Calculated properties

Calculations on Si9O17 (P31, no. 144) with DD-r2SCANH yield a calculated VBM–CBM gap of 5.28 eV.
Calculations on MnLi2Na6O6 (R-3, no. 148) with r2SCAN yield a mean atomic volume of 11.2 A^3/atom.
Calculations on TaRu2 (P-3m1) with r2SCAN yield an E_f of 0.12 eV/atom.
With r2SCAN, we obtain for a He interstitial (He_i) in Zr2CN4 (P63/mmc, no. 194) a He binding energy (one added atom) of -0.66 eV, a ΔV on adding one He atom of 2.0 Å³ and a change in total magnetic moment of the cell on adding one He atom of 0.00 μ_B.
Calculations on Hf2O3Te (P21/c, no. 14) with r2SCAN+rVV10 yield a bulk elastic modulus of 69 GPa.
Calculations on the (201) surface of Cr2VBO6 (P21/c) with r2SCAN yield a surface formation energy of 1.75 J/m2.
Calculations on Dy5W(BO3)6 (P-1) with r2SCAN yield a crystal density of 6.48 g/cm3.
With the study of doping limits (r2SCAN, against HSE06's band edges), we obtain for PtBa3O4 (Pmm2, no. 25) an n-type doping limit below the conduction band minimum of 0.32 eV and a VBM-referenced Fermi energy at the hole-doping limit of -0.59 eV.
With r2SCAN, we obtain for SnInI4 (Pm, no. 6) an E_f of -0.54 eV/atom.
With r2SCAN, we obtain for Al3In2Cu5O10 (C2/m, no. 12) a total magnetic moment per atom of 0.00 μB/atom.
Calculations on the (101) surface of germanium oxide (I41/amd, no. 141) with r2SCAN yield a VBM depth below vacuum of 8.27 eV.
With r2SCAN, we obtain for WZr3C4 (P63/mmc, no. 194) an E_f of -0.77 eV/atom.
Calculations on BaBeO2 (Cmce) (start: r²SCAN) with G₀W₀@r2SCAN yield a lowest direct E_g^QP (G0W0 from r2SCAN) of 6.52 eV and a difference between the direct and fundamental band gaps (G0W0 from r2SCAN) of 0.13 eV.
Calculations on Sn2GeSi (I-42d) with HSE06 yield a mean atomic volume of 27.9 A^3/atom.
With r2SCAN+U, we obtain for a neutral O-site vacancy (V_O) in Lu2CoSe2O14Te2 (P-1, no. 2) (O-rich growth conditions) an E_f of 1.36 eV.
With r2SCAN+rVV10, we obtain for the (100) surface of Ga4AsPS3 (Pca21, no. 29) a VBM depth below vacuum of 6.15 eV.
With r2SCAN, we obtain for CuTa9Zr4C11 (P1, no. 1) (treated as non-magnetic) a crystal density of 11.70 g/cm3, a cohesive energy (E_coh) of 7.99 eV/atom and an electronic density of states at the Fermi level N(E_F) of 0.268 per eV per atom.
With r2SCAN, we obtain for Zr31CrO15N33 (P1, no. 1) a mean atomic volume of 13.0 A^3/atom.
Calculations on Mo3ZrTe6I2 (Cmcm, no. 63) with r2SCAN+rVV10 yield a total magnetic moment per atom of 0.00 μB/atom.
With HSEsol, we obtain for SrHfF6 (Fm-3m) an E_f of -4.05 eV/atom.
With HSE06, we obtain for La2UO6 (Immm) a calculated VBM–CBM gap of 3.25 eV.
With r2SCAN, we obtain for Ga3Co4Y5 (Pm, no. 6) an E_f of -0.28 eV/atom.
Calculations on the (110) surface of orthorhombic zinc silicon nitride (Pna21, no. 33) with r2SCAN+rVV10 (remark: may be polar) yield a surface formation energy of 2.58 J/m2.
With r2SCAN+rVV10, we obtain for the (210) surface of Sn7Te8 (P4/mmm, no. 123) a surface formation energy of 0.38 J/m2.
With derived from a search for surface states (r2SCAN+rVV10), we obtain for Mg9Sb2AsN3 (Cmmm, no. 65) (remark: may differ on a face or cut of like energy) a semilocal E_g(surface)/E_g(bulk) of 87 %.
Calculations on ordered GaSb0.125As0.875 (R3m, no. 160) with r2SCAN yield a crystal density of 5.31 g/cm3, an energy above the lowest-energy combination of other phases of 17 meV/atom and a cohesive energy (E_coh) of 3.23 eV/atom.
With r2SCAN, we obtain for Co7Ge4 (Cmcm) a max. atomic moment of 1.86 μ_B, a magnetisation μ_0M of 0.73 T, a magnitude of the spin polarisation P at the Fermi energy of 40 % and an E(lowest non-FM order) − E(FM) of 8 meV per magnetic atom.
With r2SCAN, we obtain for CdCo8MgB8 (Pmmn, no. 59) a mean atomic volume of 9.0 A^3/atom.
Calculations on the (121) surface of perovskite IrSrO3 with r2SCAN yield a work function of 4.81 eV. Measurements on IrSrO3 (orthorhombic perovskite, Pnma) find a work function of 5.3 eV (film, XPS secondary electron cut-off).
With r2SCAN, we obtain for Y4Ge3 (I-43d) an E_f of -1.01 eV/atom.
With r2SCAN+rVV10, we obtain for Th2KO2 (I4/mmm, no. 139) (remark: the magnetic order is undecided) a max. atomic moment of 0.06 μ_B, a magnetisation μ_0M of 0.05 T and a magnitude of the spin polarisation P at the Fermi energy of 15 %.
Calculations on Cu2NiAl (F-43m) with r2SCAN yield an E_f of -0.27 eV/atom.